Simulation summary

| Crystal | Space group | Case | Theory | Remark | Result | measured |
|---|---|---|---|---|---|---|
| HfNb2Cr2N5 | R3m, No. 160 | Mo substitutional on Cr (site 1 of 2), 1 in every 8 substituted | PBEsol+DMFT | - | largest paramagnetic-state d-shell local moment at long times 2.559 μ_B; largest instantaneous d-electron local moment 2.849 μ_B | - |
| ScInSe2 | R3m, No. 160 | (11-20) facet, 5.7 Å slab | r²SCAN | - | specific surface energy 0.6 J m⁻² | - |
| Mg2CdZn5O8 | P3m1, No. 156 | - | B3PW91 | - | theoretical largest Eg near the Fermi energy 2.098 eV; theoretical ε(lowest unoccupied) − ε(highest occupied) 2.098 eV | - |
| Ti2C | Fd-3m | Y substituting for Ti, 12.5% Y | GGA-PBEsol | - | density of states N(E) averaged over approximately EF ± 0.4 eV 0.632 states/eV per atom | - |
| Ti8CuNi2Pt | I4/mmm | - | HSE | - | density of states N(E) averaged over approximately EF ± 0.4 eV 0.551 states/eV per atom; ΔE_mix vs. P4/mmm Ti4NiPt and P4/mmm Ti4CuNi -7.944 meV/atom | - |
| ordered YAs0.2Sb0.8 | I4/mmm, No. 139 | (100) facet, 8.6 Å slab | r2SCAN+SOC | doubtful: it includes the strain energy of another functional's geometry | specific surface energy 1.1 J m⁻² | - |
| SnGe3O8 | P2/m | Zr substituting for Sn, 1 in 4 | r2SCAN+D3(BJ) | - | substitution energy E_sub -4.9 eV | - |
| BaH2SiP4O14 | P-1 | N substituting for O (site 5 of 7), 3.57% N | r²SCAN | - | theoretical largest Eg near the Fermi energy 4.185 eV; theoretical ε(lowest unoccupied) − ε(highest occupied) 2.478 eV | - |
| Ti4BN2 | Cmcm | As substituting for N, 1 in 12 | HSE | - | substitution energy E_sub 5.1 eV | - |
| SrY2O4 | Fd-3m | - | BLYP | - | theoretical energy band gap 3.8 eV | SrY2O4 (Pnma): band gap = 6.1 eV (vacuum-ultraviolet reflectance) |
| Ge4Si3 | I-4m2 | neutral Si vacancy (site 3 of 3), 28-atom cell, Si-rich | DFT-LDA | doubtful: it includes the strain energy of another functional's geometry | formation enthalpy 2.7 eV | - |
| Mo3Cr | P4/mmm, No. 123 | W substitutional on Mo (14-fold site), 1 in every 24 substituted | OFR2 | doubtful: it includes the strain energy of another functional's geometry | substitution energy E_sub 0.0 eV | - |
| CuAlGe | F-43m, No. 216 | neutral Cu-on-Ge antisite defect, supercell of 24 atoms | r²SCAN | - | mean outward NN displacement Δr around the defect 0.031 Å; largest atomic shift in the host crystal 0.106 Å | - |
| chalcopyrite copper indium sulfide | - | Pt substitutional on Cu, Pt doping level: 10% | HSE | - | theoretical largest Eg near the Fermi energy 0.474 eV; theoretical ε(lowest unoccupied) − ε(highest occupied) 0.000 eV | undoped CuInS2 (chalcopyrite, I-42d): band gap = 1.55 eV (single crystal, optical absorption) |
| CrRu3 | P63/mmc, No. 194 | - | SevenNet-l3i5 (machine-learned potential) | - | volume 13 Å^3/atom | - |
| CaAu4Al8 | I4/mmm, No. 139 | - | GGA-PBEsol | - | enthalpy of formation -0.3 eV/atom | - |
| ilmenite magnesium titanate | - | (10-11) facet, 4.2 Å slab | HSE | - | ionisation energy 6.3 eV | - |
| HgZn2Te3 | Cc | - | MACE-MPA-0 (machine-learned potential) | - | volume 32 Å^3/atom | - |
| SrLuCuSe3 | Cmcm | Te substituting for Se (5-fold site), 1 in 18 | MACE-MPA-0 (machine-learned potential) | - | substitution energy E_sub 0.8 eV | - |
| CsRbBr2F12 | R-3m | - | GGA-PBEsol | - | volume 18 Å^3/atom | - |
| BaSrZnSeO6 | F-43m, No. 216 | - | BLYP+D3(BJ) | doubtful: the cell and its end members may not have kept one structure | ΔE_mix vs. Fm-3m Ba2ZnSeO6 and Fm-3m Sr2ZnSeO6 9.108 meV/atom | - |
| Ba2LiAg3In3Ge | P-4m2, No. 115 | - | r²SCAN | - | density of states N(E) averaged over approximately EF ± 0.4 eV 0.593 states/eV per atom | - |
| Ni3AgCu4 | Pmm2, No. 25 | - | SevenNet-l3i5 (machine-learned potential) | - | volume 12 Å^3/atom | - |
| Sc4Pd2AgIn | R-3m, No. 166 | neutral Sc-on-In antisite defect, supercell of 32 atoms | r2SCAN+SOC | doubtful: the average over energy may be far from the value at the Fermi level itself, and can even change the other way | density of states N(E) averaged over approximately EF ± 0.4 eV 0.797 states/eV per atom | - |
| CoPt3 | I4/mmm, No. 139 | (100) facet, 5.7 Å slab | r²SCAN | - | mean nearest-neighbor separation 2.659 Å; slab thickness between the outermost nuclei 3.786 Å; minimum atomic pair distance r_min 2.640 Å | - |
| Co4Si5 | P21/m, No. 11 | Mn substitutional on Co (site 2 of 4), 1 in every 16 substituted | r²SCAN | - | substitution energy E_sub 0.5 eV | - |
| MgSc2N | P63/mmc, No. 194 | - | HSE | - | theoretical energy band gap 0.0 eV | - |
| Ta2Te3 | - | I substitutional on Te (site 1 of 3) in a sheet, 1 in every 18 substituted | TM | - | substitution energy E_sub 0.4 eV | - |
| ZrTi5 | P-62m | (10-10) surface, 4.4 Å film | GGA-PBEsol | - | E_vac − EF 3.4 eV | - |
| Cd6SeTe5 | P3m1 | - | GGA-PBEsol | - | theoretical largest Eg near the Fermi energy 0.423 eV; theoretical ε(lowest unoccupied) − ε(highest occupied) 0.423 eV | - |
| BaMgGa | P4/nmm, No. 129 | - | r²SCAN | - | a 4.773 Å; c-axis length 8.044 Å | - |
| Cu2InAlS3Se | P1, No. 1 | Mn substitutional on Cu (site 1 of 2), 1 in every 8 substituted | GGA-PBEsol | - | net magnetic moment of the simulation cell (spin only) 4.059 μ_B; maximum site-projected spin moment 3.674 μ_B | - |